First-principles data

ordered In0.5Al0.5P in P-4m2, under uniaxial strain of -1% in the [001] direction / GGA-PBEsol / mean electron mass 0.33 m_e
intermetallic Cu4SnBi10 in R3m / GGA-PBE (remark: doubtful: the cell's symmetry or starting geometry may have kept it from a lower structure) / energy of formation 0.29 eV/atom
GaAl5P6 (gallium aluminum phosphide) in Cm / LDA (remark: doubtful) / mean electron mass 0.32 m_e
TiMo3Se4Te4 in P3m1, +2% biaxial strain in the (0001) plane / vdW-DF2 / density of states within about 0.4 eV of the Fermi level 0.284 states/eV per atom
ordered SnSe1.5Te0.5, 2D sheet / LDA (remark: doubtful) / work function 5.79 eV
In3P2Sb in C222 / PBEsol0 (remark: doubtful: it includes the strain energy of another functional's geometry) / energy relative to the I-4m2 order 6.936 meV/atom
Sn2Ge5Si5 in P3m1 / GFN1-xTB (tight binding) / elastic constant C44 27.55 GPa
stannic selenide, 2D sheet / SCAN / ionization energy 6.33 eV
ordered MoSe1.5Te0.5 in P3m1, +1.2% equibiaxial strain in (0001) / GW (G0W0 from LDA) / computed band gap 0.87 eV; vs measured: MoSe1.5Te0.5 (alloy, P63/mmc): optical gap = 1.42 eV (1 layer, photoluminescence peak)
LaYO3 in P-3m1, +1.6% biaxial strain in the (0001) plane / LDA / volume 14.4 Å³/atom
Zr3CN2 in P-3m1 / GGA-PBE / resistivity times mean free path, ρλ (along c) 9.091 10⁻¹⁶ Ω m²
SnWO5 (tin tungsten oxide) in Pm, -0.5% equibiaxial strain in (001) / GGA-PBEsol (remark: doubtful) / mean electron mass 0.48 m_e